r2SCAN meta-GGA gives rhombohedral diantimony tritelluride a compressional wave velocity v$_p$ of 2.38 km/s, a transverse sound velocity v$_t$ of 1.42 km/s and a Debye temperature θ$_D$ of 129 K. Measurements on Sb2Te3 (R-3m) find a longitudinal speed of sound of 2900 m/s, or 2.9 km/s (bulk reference value), a transverse speed of sound of 1.75 km/s (polycrystal, 300 K, resonant ultrasound) and a Debye temperature of 160 K (trigonal, 80 K).

revTPSS predicts that ThCr2Si2-type BaPd$_2$As$_2$ has a compressional wave velocity v$_p$ of 3.91 km/s, a transverse sound velocity v$_t$ of 2.19 km/s and a Debye temperature θ$_D$ of 261 K. When BaPd2As2 (ThCr2Si2-type tetragonal, I4/mmm) is measured, the Debye temperature is 144 K (single crystal, calorimetric, specific heat).

PBE+D3 predicts that orthorhombic cupric telluride has a compressional wave velocity v$_p$ of 3.09 km/s, a transverse sound velocity v$_t$ of 1.78 km/s and a Debye temperature θ$_D$ of 209 K.

BEEF-vdW predicts that fct iron platinum has a compressional wave velocity v$_p$ of 4.53 km/s, a transverse sound velocity v$_t$ of 2.42 km/s and a Debye temperature θ$_D$ of 327 K. When FePt (L1_0, P4/mmm) is measured, the Debye temperature is 340 K (correlated Debye model).

r2SCAN meta-GGA predicts that YAB (YAl3(BO3)4) in R32 has a compressional wave velocity v$_p$ of 9.38 km/s, a transverse sound velocity v$_t$ of 4.97 km/s and a Debye temperature θ$_D$ of 786 K. Measurements on YAl3(BO3)4 (R32) find a Debye temperature of 820 K (calorimetric, approximate, from specific heat at 1.5-25 K).

BEEF-vdW predicts that YNiC$_2$ in Amm2 has a compressional wave velocity v$_p$ of 6.89 km/s, a transverse sound velocity v$_t$ of 4.02 km/s and a Debye temperature θ$_D$ of 570 K. When YNiC2 (Cm) is measured, the Debye temperature is 582 K (calorimetric, relaxation calorimetry).

rVV10 predicts that hexagonal close-packed technetium has a compressional wave velocity v$_p$ of 6.48 km/s, a transverse sound velocity v$_t$ of 3.45 km/s and a Debye temperature θ$_D$ of 466 K. In the lab, Tc (P63/mmc) shows a longitudinal speed of sound of 6220 m/s (hcp, polycrystal, 298 K), a transverse speed of sound of 3270 m/s (hcp, polycrystal, 298 K) and a Debye temperature of 411 K (A3).

r²SCAN+D4 gives spinel CuRh2S4 in Fd-3m a compressional wave velocity v$_p$ of 5.54 km/s, a transverse sound velocity v$_t$ of 2.53 km/s and a Debye temperature θ$_D$ of 332 K.

rev-vdW-DF2 gives rocksalt silver monobromide in Fm$\bar{3}$m a compressional wave velocity v$_p$ of 3.02 km/s, a transverse sound velocity v$_t$ of 1.24 km/s and a Debye temperature θ$_D$ of 143 K. As measured, it has a longitudinal speed of sound of 2.9 km/s and a Debye temperature of 140 K (calorimetric).

vdW-DF3-opt2 gives elemental barium-I a compressional wave velocity v$_p$ of 2.14 km/s, a transverse sound velocity v$_t$ of 1.25 km/s and a Debye temperature θ$_D$ of 102 K. Measurements on it find a longitudinal speed of sound of 2080 m/s (bcc, 293 K), a transverse speed of sound of 1160 m/s (295 K) and a Debye temperature of 110 K (compiled low-temperature limit).

optB88-vdW gives chalcopyrite CuInSe2 in I-42d a compressional wave velocity v$_p$ of 3.86 km/s, a transverse sound velocity v$_t$ of 1.91 km/s and a Debye temperature θ$_D$ of 215 K. As measured, it has a longitudinal speed of sound of 4.143 km/s (polycrystal, 295 K, ultrasonic pulse-echo), a transverse speed of sound of 1.982 km/s (polycrystal, 295 K, ultrasonic pulse-echo) and a Debye temperature of 222 K (calorimetric, low-temperature heat capacity).

rVV10 gives tetradymite-type Sb$_2$Te$_2$Se a compressional wave velocity v$_p$ of 3.16 km/s, a transverse sound velocity v$_t$ of 1.81 km/s and a Debye temperature θ$_D$ of 182 K.

optB88-vdW predicts that kagome Fe$_3$Sn$_2$ has a compressional wave velocity v$_p$ of 4.67 km/s, a transverse sound velocity v$_t$ of 2.59 km/s and a Debye temperature θ$_D$ of 339 K.

optB86b-vdW gives zinc tungsten oxide in P2/c a compressional wave velocity v$_p$ of 5.34 km/s, a transverse sound velocity v$_t$ of 2.62 km/s and a Debye temperature θ$_D$ of 389 K.

revPBE gives 3C-metallic silver a compressional wave velocity v$_p$ of 3.39 km/s, a transverse sound velocity v$_t$ of 1.59 km/s and a Debye temperature θ$_D$ of 199 K. As measured, it has a longitudinal speed of sound of 3.63 km/s (ultrasonic), a transverse speed of sound of 1690 m/s, or 1.69 km/s (fcc) and a Debye temperature of 215 K (fcc).

AM05 predicts that gamma′-trinickel aluminide in Pm$\bar{3}$m has a compressional wave velocity v$_p$ of 6.59 km/s, a transverse sound velocity v$_t$ of 3.55 km/s and a Debye temperature θ$_D$ of 522 K. Experiment gives it a Debye temperature of 462 K (from elastic constants, from measured elastic constants).

PBE+U gives half-Heusler ZrCoSb a compressional wave velocity v$_p$ of 5.50 km/s, a transverse sound velocity v$_t$ of 3.14 km/s and a Debye temperature θ$_D$ of 389 K. In the lab, it shows a longitudinal speed of sound of 5.545 km/s (polycrystal, 96% dense, ultrasonic pulse-echo), a transverse speed of sound of 3.144 km/s (half-Heusler, ceramic) and a Debye temperature of 399 K (from elastic constants, from measured speeds of sound).

rev-vdW-DF2 predicts that Cu$_3$Mg(OH)$_6$Cl$_2$ in P$\bar{3}$m1 has a compressional wave velocity v$_p$ of 4.96 km/s, a transverse sound velocity v$_t$ of 2.81 km/s and a Debye temperature θ$_D$ of 416 K.

SCAN gives sodium bromate in P2$_1$3 a compressional wave velocity v$_p$ of 4.32 km/s, a transverse sound velocity v$_t$ of 2.48 km/s and a Debye temperature θ$_D$ of 335 K. As measured, it has a longitudinal speed of sound of 4 km/s (298 K), a transverse speed of sound of 2.235 km/s (cubic, single crystal, 298 K, Hill average of single-crystal constants, adiabatic, ultrasonic pulse) and a Debye temperature of 300 K (300 K, from elastic constants, Hill average from single-crystal elastic constants, ultrasonic pulse).

r²SCAN+rVV10 predicts that Nb in Im-3m has a compressional wave velocity v$_p$ of 4.98 km/s, a transverse sound velocity v$_t$ of 1.73 km/s and a Debye temperature θ$_D$ of 214 K. In experiments on it, the longitudinal speed of sound is 4.92 km/s (polycrystal, 293 K), the transverse speed of sound is 2100 m/s (bcc) and the Debye temperature is 265 K (calorimetric, Debye fit near T = 0.3 theta).

revPBE predicts that hexagonal CeCo3B2 in P6/mmm, hexagonal has a compressional wave velocity v$_p$ of 6.47 km/s, a transverse sound velocity v$_t$ of 3.64 km/s and a Debye temperature θ$_D$ of 537 K. Experimentally, it has a Debye temperature of 505 K (calorimetric, T^3 term of low-temperature specific heat).

RPBE predicts that half-Heusler titanium nickel stannide has a compressional wave velocity v$_p$ of 5.40 km/s, a transverse sound velocity v$_t$ of 3.06 km/s and a Debye temperature θ$_D$ of 386 K. In the lab, it shows a Debye temperature of 417 K (calorimetric, low-temperature specific heat).

RPBE predicts that A15 vanadium-gallium in Pm$\bar{3}$n has a compressional wave velocity v$_p$ of 5.67 km/s, a transverse sound velocity v$_t$ of 2.46 km/s and a Debye temperature θ$_D$ of 337 K. In experiments on it, the Debye temperature is 310 K (calorimetric, 0 K value, argon-quenched from 1250 °C).

vdW-DF-cx gives antifluorite dimagnesium plumbide a compressional wave velocity v$_p$ of 3.71 km/s, a transverse sound velocity v$_t$ of 2.23 km/s and a Debye temperature θ$_D$ of 245 K. Experiment gives Mg2Pb (Fm-3m) a Debye temperature of 275 K (from elastic constants, from measured elastic constants).

BLYP predicts that antifluorite dimagnesium silicide has a compressional wave velocity v$_p$ of 7.48 km/s, a transverse sound velocity v$_t$ of 4.76 km/s and a Debye temperature θ$_D$ of 556 K. Experiment gives it a Debye temperature of 450 K (300 K).

DFT (PBE) predicts that wurtzite beryllium monoxide has a compressional wave velocity v$_p$ of 11.8 km/s, a transverse sound velocity v$_t$ of 7.21 km/s and a Debye temperature θ$_D$ of 1237 K. In experiments on it, the longitudinal speed of sound is 12.16 km/s (298 K), the transverse speed of sound is 7.411 km/s (wurtzite, 298 K, Hill average of single-crystal elastic constants, ultrasonic pulse) and the Debye temperature is 1173 K (approximate).

r²SCAN+D4 gives B2 caesium bromide a compressional wave velocity v$_p$ of 2.57 km/s, a transverse sound velocity v$_t$ of 1.49 km/s and a Debye temperature θ$_D$ of 144 K. Experiment gives CsBr (Pm-3m) a longitudinal speed of sound of 2.491 km/s (CsCl type, single crystal, 286 K, Hill average of single-crystal constants, ultrasonic pulse), a transverse speed of sound of 1.393 km/s (CsCl structure, polycrystal, derived from elastic constants and density, VRH average) and a Debye temperature of 123 K (CsCl structure, 298 K, from Debye-Waller factors, X-ray/neutron diffraction or Mossbauer).

LAK predicts that CsH2PO4 in P21/m has a compressional wave velocity v$_p$ of 3.52 km/s, a transverse sound velocity v$_t$ of 1.80 km/s and a Debye temperature θ$_D$ of 236 K.

LAK predicts that rock-salt HfN in Fm-3m has a compressional wave velocity v$_p$ of 6.04 km/s, a transverse sound velocity v$_t$ of 3.44 km/s and a Debye temperature θ$_D$ of 494 K. Experiment gives HfN (Fm-3m) a Debye temperature of 421 K (B1, calorimetric, computed per mole of metal atoms only, low-temperature specific heat).

r²SCAN+D4 gives rock-salt RbBr in Fm-3m a compressional wave velocity v$_p$ of 2.69 km/s, a transverse sound velocity v$_t$ of 1.47 km/s and a Debye temperature θ$_D$ of 134 K. Experimentally, RbBr (Fm-3m) has a longitudinal speed of sound of 2.58 km/s (B1, polycrystal), a transverse speed of sound of 1.403 km/s (isotropic speed) and a Debye temperature of 128.5 K (NaCl structure, from elastic constants).

r2SCAN meta-GGA gives chalcopyrite copper iron disulfide a compressional wave velocity v$_p$ of 5.34 km/s and a transverse sound velocity v$_t$ of 2.53 km/s. Experiment gives it a longitudinal speed of sound of 4.72 km/s (tetragonal chalcopyrite, ceramic, 300 K, ultrasonic 5 MHz transducer) and a transverse speed of sound of 2.536 km/s (tetragonal chalcopyrite, ceramic, 300 K, ultrasonic 5 MHz transducer).

rVV10 predicts that AlB2-type manganese diboride has a compressional wave velocity v$_p$ of 9.08 km/s, a transverse sound velocity v$_t$ of 5.42 km/s and a Debye temperature θ$_D$ of 895 K. In the lab, MnB2 (P6/mmm) shows a Debye temperature of 630 K (calorimetric, low temperature, acoustic modes only convention, low-temperature heat capacity).